First-principles data

r²SCAN gives SrRh3Tl5 [P6/mmm, hexagonal] (remark: the magnetic order is undecided) a highest magnetic moment on any atom of 0.24 Bohr magnetons, a magnetization of 0.04 T, a magnitude of the spin polarization at the Fermi level of 32 % and a ferromagnetic stabilization energy relative to the lowest competing magnetic order of -0.3 meV per magnetic atom. Measurements on MnTe (NiAs type, P63/mmc) find an ordered moment of 5 μB (for Mn). r2SCAN+rVV10 predicts that MnTe [P63/mmc] has a highest magnetic moment on any atom of 4.37 Bohr magnetons, a magnetization of 0.00 T and a ferromagnetic stabilization energy relative to the lowest competing magnetic order of -111 meV per magnetic atom. r²SCAN predicts that NiPS4 [P42/mcm, tetragonal] has a highest magnetic moment on any atom of 0.62 Bohr magnetons, a magnetization of 0.00 T and a ferromagnetic stabilization energy relative to the lowest competing magnetic order of -19 meV per magnetic atom. r²SCAN gives Li2VP2 [P-3m1, trigonal] (remark: the magnetic order is undecided) a highest magnetic moment on any atom of 1.31 Bohr magnetons, a magnetization of 0.18 T, a magnitude of the spin polarization at the Fermi level of 76 % and a ferromagnetic stabilization energy relative to the lowest competing magnetic order of 1 meV per magnetic atom. r²SCAN gives ZnNi4O5 [I4/m] a highest magnetic moment on any atom of 1.58 Bohr magnetons, a magnetization of 0.00 T and a ferromagnetic stabilization energy relative to the lowest competing magnetic order of -140 meV per magnetic atom. r²SCAN gives HfMnRh2 [Fm-3m, cubic] a highest magnetic moment on any atom of 4.10 Bohr magnetons, a magnetization of 0.90 T, a magnitude of the spin polarization at the Fermi level of 6 % and a ferromagnetic stabilization energy relative to the lowest competing magnetic order of 80 meV per magnetic atom. r²SCAN predicts that ScHfN2 [P63/mmc, hexagonal] (remark: the magnetic order is undecided) has a highest magnetic moment on any atom of 0.06 Bohr magnetons, a magnetization of 0.05 T and a magnitude of the spin polarization at the Fermi level of 21 %. Experiment gives MnSe2 (P-3m1) a saturation moment per atom of 1.3 μB (monolayer, film, approximate, MBE-grown on GaSe-seeded GaAs). Experiment gives MnSe2 (pyrite, Pa-3) an ordered moment of 5 μB (for Mn). r2SCAN+rVV10 gives manganese diselenide (MnSe2) [Pnnm, orthorhombic] a highest magnetic moment on any atom of 4.27 Bohr magnetons, a magnetization of 0.00 T and a ferromagnetic stabilization energy relative to the lowest competing magnetic order of -40 meV per magnetic atom. r2SCAN+rVV10 gives CsNi2Te2 [I4/mmm, tetragonal] (remark: the magnetic order is undecided) a highest magnetic moment on any atom of 0.69 Bohr magnetons, a magnetization of 0.14 T, a magnitude of the spin polarization at the Fermi level of 17 % and a ferromagnetic stabilization energy relative to the lowest competing magnetic order of 0.0 meV per magnetic atom. r²SCAN gives LiFeP [P4/nmm, tetragonal] a highest magnetic moment on any atom of 2.37 Bohr magnetons, a magnetization of 0.00 T, a magnitude of the spin polarization at the Fermi level of 0.0 % and a ferromagnetic stabilization energy relative to the lowest competing magnetic order of -168 meV per magnetic atom. r²SCAN predicts that Fe3SiH [Pm-3m, cubic] has a highest magnetic moment on any atom of 2.35 Bohr magnetons, a magnetization of 1.79 T, a magnitude of the spin polarization at the Fermi level of 45 % and a ferromagnetic stabilization energy relative to the lowest competing magnetic order of 26 meV per magnetic atom. In the lab, Li2CuO2 (Immm) shows an ordered moment of 0.92 μB (for Cu, very low temperature) and a saturation moment per atom of 0.198 μB (single crystal, in a saturating field, 1.45 K, pulsed-field magnetization to 60 T). r²SCAN gives lithium cuprate (Li2CuO2) [C2/m, monoclinic] a highest magnetic moment on any atom of 0.63 Bohr magnetons, a magnetization of 0.00 T and a ferromagnetic stabilization energy relative to the lowest competing magnetic order of -7 meV per magnetic atom.